DFT results

Formula, Space group, Case, measured, Method, Remark, Result
YCdInO₄, R3m, -, -, MACE-MPA-0 (machine-learned potential), -, Voigt–Reuss–Hill shear modulus 27.70 GPa; aggregate Young's modulus Y (VRH) 77.37 GPa; elastic stiffness constant C11 185.9 GPa; elastic stiffness constant C12 146.4 GPa; elastic stiffness constant C13 71.90 GPa; elastic stiffness constant C33 185.6 GPa
WFeCoSi, F4̄3m, -, -, BEEF-vdW, -, elastic stiffness constant C12 214.2 GPa; elastic stiffness constant C44 110.9 GPa; maximum spin magnetic moment on a single atom 1.359 μ_B; νH 0.358; longitudinal sound speed in the polycrystalline material 5.604 km s⁻¹; vt (polycrystal) 2.637 km s⁻¹
La2P, Pnnm, -, -, DFT (PBEsol), -, longitudinal sound speed in the polycrystalline material 3.194 km s⁻¹; vt (polycrystal) 1.643 km s⁻¹; Debye temperature ΘD from the average sound velocity 173.5 K
ordered La₂Si₀.₅Ge₀.₅S, I4̄m2, -, -, DFT-LDA, -, formation enthalpy -1.5 eV atom⁻¹
TaNbRu₃, Cmcm, -, -, PET-MAD-S 1.6 (machine-learned potential), -, V/N 16 A^3/atom
famatinite Cu₃SbS₄, I4̄2m, +0.8% equibiaxial strain in (100), unstrained Cu3SbS4 (I-42m): volume 19.55 Å³/atom (diffraction), r2SCAN+SOC, -, V/N 19 A^3/atom
CdCu₂O₃, Pmmn, -, -, DFT (PBEsol), -, V/N 12 A^3/atom
MoPt₂Ni, P4/mmm, -, -, DFT (PBEsol), "doubtful: differences from other cells or methods may come from unequal k-meshes, smearings or other settings; without LO-TO splitting", highest-frequency Γ mode without LO–TO splitting 250 cm-1
PdNiP, P-62m, -, -, SevenNet-l3i5 (machine-learned potential), -, formation enthalpy -0.5 eV atom⁻¹
Hf₃S₅Te, P3m1, -, -, HSE06 hybrid DFT, doubtful: it includes the strain energy of another functional's geometry, formation enthalpy -1.6 eV atom⁻¹
GaAl₂N₂P, Cm, -, -, DFT (PBEsol), without LO-TO splitting, highest-frequency Γ mode without LO–TO splitting 673 cm-1
ordered Zn₀.₅Hg₀.₅Se₀.₅S₀.₂₅Te₀.₂₅, Pm, -, -, Stillinger-Weber (force field), -, K0 65 GPa
Ti2Ta4CN5, P3m1, -, -, PET-OMat-S (machine-learned potential), -, V/N 11 A^3/atom
MoO₃-II, P2₁/m, +3% equibiaxial strain in (001), -, rVV10, -, minimum optical phonon frequency ω_min at the Γ point (imaginary modes negative) 96.54 cm-1
α-quartz SiO₂, P3₂21, -, volume 13.03 Å³/atom (diffraction), Vashishta (force field), -, V/N 13 A^3/atom
BaSr3O4, Pm-3m, at 8 GPa, -, rigid-ion Morse (force field), -, V/N 16 A^3/atom
La₂S₃, R3̄, -, -, r2SCAN meta-GGA, without LO-TO splitting, highest-frequency Γ mode without LO–TO splitting 307 cm-1
CaAl2Si2-type BaCd₂As₂, P3̄m1, P = 0.5 GPa, "BaCd2As2 (P-3m1) at ambient pressure: thermal conductivity 2.83 W/(m K) (polycrystal, 295 K, laser flash), thermal conductivity 2.8 W/(m K) (polycrystal, 300 K, less the electrons' part)", PET-OMat-S (machine-learned potential), -, lattice thermal conductivity (κxx + κyy + κzz)/3 at 300 K 2.472 W m-1 K-1; lattice thermal conductivity perpendicular to the c axis at 300 K 2.672 W m-1 K-1; c-axis component of the lattice thermal conductivity tensor at 300 K 2.073 W m-1 K-1; mean κ_lat of the monoisotopic crystal at T = 300 K 2.489 W m-1 K-1
PbGe3Se2Te2, Cm, -, -, DFT-LDA, -, V/N 25 A^3/atom
ordered LiGe₀.₅Si₀.₅S₂, Fmm2, -, -, PET-OMat-S (machine-learned potential), without LO-TO splitting, highest-frequency Γ mode without LO–TO splitting 505 cm-1
BiTeF, P6₃mc, -, -, optPBE-vdW, without LO-TO splitting, highest-frequency Γ mode without LO–TO splitting 204 cm-1
LaRhPdAu, Pmmm, -, -, PET-OMAD-S (machine-learned potential), without LO-TO splitting, highest-frequency Γ mode without LO–TO splitting 145 cm-1
Ba₄SeSH₄, Cmmm, -, -, DFT (PBEsol), -, formation enthalpy -1.1 eV atom⁻¹
wurtzite BeTe, -, -, -, rSCAN, -, V/N 23 A^3/atom